Simulation summary

MACE-MPA-0 (machine-learned potential) run on orthorhombic Nb2CoSi2 (Immm) (remark: without LO-TO splitting) finished: highest optical phonon frequency at Γ = 404 cm⁻¹
optPBE-vdW run on Al4AsTe3 (I4/mmm) (remark: without LO-TO splitting) finished: highest optical phonon frequency at Γ = 210 cm⁻¹
MACE-MPA-0 (machine-learned potential) run on hexagonal Y3NiZn2Al3 (P-62m) (remark: without LO-TO splitting) finished: highest optical phonon frequency at Γ = 272 cm⁻¹
DFT-r2SCAN run on trigonal In4Al2PBi5 (P3m1) (remark: without LO-TO splitting) finished: highest optical phonon frequency at Γ = 312 cm⁻¹
DFT-PBEsol run on tetragonal ordered Hg0.5Zn0.5Se0.75Te0.25 (P-4m2) (remark: without LO-TO splitting) finished: highest optical phonon frequency at Γ = 201 cm⁻¹
r2SCAN+D3(BJ) run on trigonal ZrSn2S4Se2 (P3m1), uniaxial strain ε = +1.5% along [11-20] (remark: without LO-TO splitting) finished: highest optical phonon frequency at Γ = 345 cm⁻¹
DFT-HSE06 run on rhombohedral Sc3In2AgSe8 (R3m) (remark: without LO-TO splitting) finished: highest optical phonon frequency at Γ = 295 cm⁻¹
DFT-PBEsol run on tetragonal TeSe2 (P4_12_12) (remark: without LO-TO splitting) finished: highest optical phonon frequency at Γ = 201 cm⁻¹
DFT-r2SCAN run on monoclinic MgAu2SiSSe3 (Cm) (remark: without LO-TO splitting) finished: highest optical phonon frequency at Γ = 437 cm⁻¹
DFT-PBEsol run on orthorhombic MoCoRh5Al (Pmmm) (remark: without LO-TO splitting) finished: highest optical phonon frequency at Γ = 298 cm⁻¹
PET-OMat-S (machine-learned potential) run on MnFe2Si (Fm-3m), -1.5% uniaxial strain along [001] (remark: without LO-TO splitting) finished: highest optical phonon frequency at Γ = 346 cm⁻¹
DFT-PBEsol run on Ti2RhN (R-3m) (remark: without LO-TO splitting) finished: highest optical phonon frequency at Γ = 607 cm⁻¹
DFT-PBEsol run on trigonal ordered Mg0.5Cd0.5S0.5Se0.5 (P3m1), at a pressure of 3 GPa (remark: without LO-TO splitting) finished: highest optical phonon frequency at Γ = 358 cm⁻¹
SG4 run on trigonal PdIn2SnBi (P3m1) (remark: without LO-TO splitting) finished: highest optical phonon frequency at Γ = 166 cm⁻¹
DFT-PBEsol run on triclinic LuZn2SbSO5 (P1) (remark: without LO-TO splitting) finished: highest optical phonon frequency at Γ = 645 cm⁻¹
DFT-HSE06 run on hexagonal YScCS (P6_3mc) (remark: without LO-TO splitting) finished: highest optical phonon frequency at Γ = 599 cm⁻¹
DFT-PBEsol run on monoclinic ScS2 (C2/m), keeping the LuS2 lattice (remark: without LO-TO splitting) finished: highest optical phonon frequency at Γ = 475 cm⁻¹
DFT-PBEsol run on monoclinic MgP2O6 (magnesium metaphosphate) (C2/m), keeping the MgAs2O6 lattice (remark: without LO-TO splitting) finished: highest optical phonon frequency at Γ = 1200 cm⁻¹
DFT-r2SCAN run on Cu2PS4 (I-42m), +2.4% biaxial strain in the (001) plane (remark: without LO-TO splitting) finished: highest optical phonon frequency at Γ = 524 cm⁻¹
DFT-PBEsol run on Zr6AuAg (Pm-3) (remark: without LO-TO splitting) finished: highest optical phonon frequency at Γ = 233 cm⁻¹
optPBE-vdW run on AgIn2PSe2 (I-4m2), +1% biaxial strain in the (001) plane (remark: without LO-TO splitting) finished: highest optical phonon frequency at Γ = 288 cm⁻¹
optB88-vdW run on rhombohedral TaSe2 (tantalum diselenide) (R-3m), (0001) biaxial strain, ε = +1% (remark: without LO-TO splitting) finished: highest optical phonon frequency at Γ = 251 cm⁻¹
PET-OMAD-S (machine-learned potential) run on rhombohedral CaYSbS (R3m) (remark: without LO-TO splitting) finished: highest optical phonon frequency at Γ = 221 cm⁻¹
DFT-r2SCAN run on SnSi3 (P-4m2) (remark: without LO-TO splitting) finished: highest optical phonon frequency at Γ = 458 cm⁻¹
DFT-HSE06 run on monoclinic Ca3Al2As4 (C2/c), (010) biaxial strain, ε = -1.2% (remark: without LO-TO splitting) finished: highest optical phonon frequency at Γ = 377 cm⁻¹
DFT-r2SCAN run on cubic SrCaAuP (F-43m) (remark: without LO-TO splitting) finished: highest optical phonon frequency at Γ = 163 cm⁻¹
DFT-r2SCAN run on monoclinic ordered Cu2Sn0.5Si0.5S3 (Cm) (remark: without LO-TO splitting) finished: highest optical phonon frequency at Γ = 523 cm⁻¹
DFT-r2SCAN run on orthorhombic TaB (tantalum monoboride) (Cmcm), uniaxial strain ε = +1.5% along [001] (remark: without LO-TO splitting) finished: highest optical phonon frequency at Γ = 589 cm⁻¹
DFT (LDA) run on rhombohedral AgGaS2 (AGS) (R3m) (remark: without LO-TO splitting) finished: highest optical phonon frequency at Γ = 383 cm⁻¹; vs experiment: AgGaS2 (I-42d): highest zone-centre phonon 368 cm⁻¹ (a transverse E mode)
MACE-MPA-0 (machine-learned potential) run on hexagonal Pd3Ni3Ge2Si (P-62m) (remark: without LO-TO splitting) finished: highest optical phonon frequency at Γ = 361 cm⁻¹
PET-OMat-S (machine-learned potential) run on cubic MnCu4In (F-43m) (remark: without LO-TO splitting) finished: highest optical phonon frequency at Γ = 319 cm⁻¹
PET-OMat-S (machine-learned potential) run on Sc3S2 (R-3m), +2.25% shear strain between [11-20] and [0001] (remark: without LO-TO splitting) finished: highest optical phonon frequency at Γ = 331 cm⁻¹